First-principles data

hcp Au, [11̄00]–[0001] shear strain: +5.4%
functional: r2SCAN
theoretical energy band gap: 0.00 eV
measured: unstrained Au (Fm-3m): band gap 0 eV (a metal, no gap)

Pd1 Pt1 S2 Se2 [P2₁], +3% strain along [100], no Poisson relaxation
functional: r2SCAN
theoretical energy band gap: 0.18 eV

TiO₂ (titanium oxide) [C2/c]
functional: PBEsol
GH: 9.06 GPa
E_VRH: 24.53 GPa
ν (Hill average): 0.354
isotropic aggregate VP: 3.845 km/s
vt (polycrystal): 1.830 km/s
measured: TiO2 (phase not stated): shear modulus 111 GPa, Poisson's ratio 0.28 (polycrystal, 298 K); TiO2 (rutile, P42/mnm): longitudinal speed of sound 9.21 km/s (isotropic polycrystalline average), transverse speed of sound 5.4 km/s (single crystal); TiO2 (tetragonal): Young's modulus 283 GPa

Al2 Ge2 O5 [P3̄m1], at the lattice parameters of Sc₂Ge₂O₅
functional: HSE06
theoretical energy band gap: 1.58 eV

Ru3Co3Al2 [P-6m2]
functional: SevenNet-l3i5 (machine-learned potential)
cell volume per atom: 12.8 Å^3/atom

Ga2TeSe [P-3m1], -1.2% uniaxial strain along [0001]
functional: MACE-MPA-0+D3(BJ) (machine-learned potential)
minimum optical phonon frequency ω_min at the Γ point (imaginary modes negative): 23.35 cm^-1

PtZrTiS₆ (platinum zirconium titanium sulfide), two-dimensional (2D) nanosheet, ε_biax = +1.5% in plane
functional: GLLB-SC
directional harmonic mean hole mass ⟨1/mh*⟩⁻¹: 0.464 m0

ZrTe₂ (zirconium telluride) [Cmce]
functional: PET-MAD-S 1.6 (machine-learned potential)
remark: doubtful: it includes the strain energy of another functional's geometry
enthalpy of formation: -1.04 eV atom⁻¹
measured: ZrTe2 (P-3m1): formation enthalpy -294.1 kJ/mol (powder, 298.15 K, fluorine combustion calorimetry)

RbCdCrF₆ (rubidium cadmium chromium fluoride) [Imma]
functional: PBE+U
lattice constant a: 7.655 Å
lattice parameter b: 7.712 Å
c lattice constant: 10.64 Å

fluorite-type CoSi2 [Fm-3m], at 4 GPa
functional: LDA
D(E) averaged from about 0.2 eV below to about 0.2 eV above EF: 0.334 states/eV per atom
mean carrier speed at the Fermi energy: 7.565 10⁵ m/s

Fe₆Co₅Ni intermetallic [Pmmm], +1.6% [010] uniaxial strain
functional: LDA
D(E) averaged from about 0.4 eV below to about 0.4 eV above EF: 1.045 states/eV per atom
spin polarisation near the Fermi level: -63.91 %
maximum atom-resolved spin moment: 2.686 μB

cubic WO₃, +2.4% equibiaxial strain in (001)
functional: HSE06@PBE
theoretical min. direct gap: 3.043 eV
measured: unstrained WO3 (P21/c): smallest direct gap 3.5 eV (direct optical gap, photoelectrochemical)

CdZn3Se4 [P3m1]
functional: PBE+D3
cell volume per atom: 24.6 Å^3/atom

ScAlN₂ (scandium aluminum nitride) [P3m1]
functional: PET-OMat-S+D3(BJ) (machine-learned potential)
enthalpy of formation: -1.58 eV atom⁻¹

TaNb3Mo2C3 [P3m1]
functional: PET-OMat-S (machine-learned potential)
enthalpy of formation: -0.41 eV atom⁻¹

Al3B5N8 [P3m1]
functional: r2SCAN+D3(BJ)
lattice constant a: 2.624 Å
c lattice constant: 27.00 Å
volumetric mass density: 2.549 g/cm3
average nearest-neighbor distance: 1.625 Å
smallest first-neighbour distance of aluminum: 1.653 Å
d_max from Al to its first coordination shell: 2.035 Å